Calculated properties

compound; symmetry; system; theory; remark; result; lab value
ScAlO3; R32; -; DFT-HSE06; -; computed lowest direct band-gap energy E_dir 6.301 eV; -
AlB3N4; Pm; under uniaxial strain of -1% in the [100] direction; rev-vdW-DF2; -; average electron effective mass 0.63 m_0; -
NiPS3; C2/m; under +2.25% shear between [100] and [010]; DFT (LDA); -; computed bandgap energy 0.22 eV; unstrained NiPS3 (monoclinic layered, C2/m): band gap 1.8 eV (single crystal, spectroscopic ellipsometry)
LaAlRu; Imma; +0.75% biaxial strain in the (001) plane; DFT-PBE; -; "unit cell dimension a 5.921 Å; unit cell dimension b 5.954 Å; unit-cell edge length c 6.925 Å; density ρ 7.263 g/cm^3; average distance from each atom to its closest neighbor 2.745 Å; minimum first-shell distance around La 2.791 Å"; -
SiC; P3m1; -; PBE+D3(BJ); doubtful: it includes the strain energy of another functional's geometry; ΔEf -0.32 eV/atom; SiC (cubic, beta, F-43m): formation enthalpy -65.3 kJ/mol (298.15 K)
TaSiGe2; R3m; -; DFT-PBE; without LO-TO splitting; top zone-centre optical mode 365 cm-1; -
Tl2TeCl6; Fm-3m; under uniaxial strain of +1% in the [001] direction; GW (G0W0@PBE); -; computed bandgap energy 3.31 eV; -
PdCoGe2; Pmn21; -; DFT-PBEsol; -; ΔEf -0.36 eV/atom; -